SbTe5 (P2/m), +1% biaxial strain in the (001) plane by HSEsol => strain energy Es 0.619 meV atom⁻¹, average of the two in-plane principal stresses (tension taken as positive) 0.350 GPa
stannous telluride (Pnma), under 1 GPa pressure by rev-vdW-DF2 => mean density of states in a window of roughly ±0.2 eV centred on EF 0.043 states/eV per atom
YPdZnGe2 (I-4m2), on the lattice of YPdZnSi2 by DFT-PBEsol => out-of-plane (c-axis) ρλ product 22.99 10⁻¹⁶ Ω m²
ordered Mo0.75W0.25O3 (P1), +1.5% biaxial strain parallel to (001) by r²SCAN+SOC => atomic volume 13.4 Å3/atom
HfPtS8Sn2 (C2/m), -1.5% biaxial strain parallel to (100) by DFT-PBEsol => frequency of the lowest Γ-point optical mode (negative values denote imaginary frequencies) -70.06 cm^-1
Si4Ti3 (I4/mmm) by DFT (r2SCAN) => density 4.156 g cm⁻³, average nearest-neighbor distance ⟨dNN⟩ 2.651 angstrom, a 3.273 angstrom, cell parameter along the c axis 19.09 angstrom, average distance from the Ti site to its first coordination shell 2.822 angstrom
Rh2TaZr (P4/mmm) by hybrid DFT (HSE06) => mean density of states in a window of roughly ±0.2 eV centred on EF 0.521 states/eV per atom, average vF 3.963 10⁵ m/s, C11 176.6 GPa, C12 209.9 GPa, C13 149.2 GPa, C33 312.0 GPa
ordered MgAs0.5P3.5 (P1), +2% biaxial strain in (001), no Poisson relaxation by PET-MAD-S 1.6 (machine-learned potential) (remark: without LO-TO splitting) => highest phonon wavenumber at q = 0 (without LO–TO splitting) 449 cm^-1
CdMgTe7Zn5 (R3m) by hybrid DFT (HSE06) => theoretical band-gap energy 2.00 eV
potassium azide (R-3m) by DFT (LDA) (remark: without LO-TO splitting) => highest phonon wavenumber at q = 0 (without LO–TO splitting) 2190 cm^-1 [observed: KN3 (I4/mcm): highest zone-centre phonon 2030 cm⁻¹ (powder, IR spectroscopy)]
Cu2InGaSe2Te2 (C2) by DFT-PBEsol => atomic volume 25.4 Å3/atom
ordered In0.25Ga0.75Sb (R3m) by PET-OMat-S (machine-learned potential) => C44 21.19 GPa, isotropic Poisson ratio (VRH) 0.252, Vickers hardness HV from an empirical formula 3.551 GPa, longitudinal sound velocity vl (polycrystalline) 3.652 km/s, transverse acoustic velocity vT in polycrystalline form 2.103 km/s, elastic-constant Debye temperature TD 219.8 K